Computed values

zinc-blende SiGe (F4̄3m) by r²SCAN → G_VRH 64.31 GPa, Young's modulus (Voigt–Reuss–Hill average) 154.0 GPa, second-order elastic constant C11 149.0 GPa, second-order elastic constant C12 52.78 GPa, second-order elastic constant C44 78.08 GPa
Al₄Se₅S (P1) by r²SCAN → electron effective mass 0.26 m_e
LiBaAlSb₂ (I4̄m2) by LDA → formation enthalpy -0.72 eV per atom
Hf₃TiC₂Ge₂ (P3m1) by PET-OMat-S (machine-learned potential) → average volume per atom 15.4 Å3/atom
Pd₂Te (P6₃/mmc) by PET-OMat-S (machine-learned potential) → average volume per atom 19.9 Å3/atom
Pb3SnTi2O9 (P4mm) by MACE-MPA-0 (machine-learned potential) → G_VRH 33.55 GPa, Young's modulus (Voigt–Reuss–Hill average) 86.68 GPa, second-order elastic constant C11 168.2 GPa, second-order elastic constant C12 86.16 GPa, second-order elastic constant C13 49.75 GPa, second-order elastic constant C33 54.34 GPa
CdGaAlSeS2Te (P1) by r²SCAN → electron effective mass 0.22 m_e
K₃VO₄ (I4̄2m) by LDA → average volume per atom 18.6 Å3/atom; vs measured: volume = 17.82 Å³/atom (diffraction)
rhombohedral Bi2Se3 (R-3m), -4.5% uniaxial strain along [0001], other dimensions held by LDA → lowest optical phonon frequency at Γ (imaginary shown as negative) 52.35 cm⁻¹
BeMgSn₂As₄ (I4̄2m) by GGA-PBEsol (remark: without LO-TO splitting) → maximum zone-center phonon frequency (no LO-TO splitting) 506 cm⁻¹
BaSrZn4 (Immm) by r²SCAN → lowest optical phonon frequency at Γ (imaginary shown as negative) 40.33 cm⁻¹
InGaN₂ (I4̄2d) by LDA (remark: doubtful: it includes the strain energy of another functional's geometry) → formation enthalpy -0.61 eV per atom
MgTe (F-43m), +2.25% shear strain between [001] and [110] by LDA → direction-averaged optical dielectric constant 5.659, static refractive index n(0) averaged over directions 2.379
TaPd (P4/mmm) by BEEF-vdW → second-order elastic constant C13 138.0 GPa, second-order elastic constant C33 314.8 GPa, second-order elastic constant C44 110.4 GPa, Poisson's ratio (Voigt–Reuss–Hill average) 0.339, longitudinal sound velocity vl (polycrystalline) 4.509 km s⁻¹, polycrystalline transverse sound velocity 2.226 km s⁻¹
V₃InC₂ (P6₃/mmc) by optB86b-vdW → electronic density of states near the Fermi level (within about 0.4 eV) 0.653 states/eV per atom
SnSiGe₂ (R3m), -1.5% (0001) biaxial strain by AM05 → average volume per atom 24.7 Å3/atom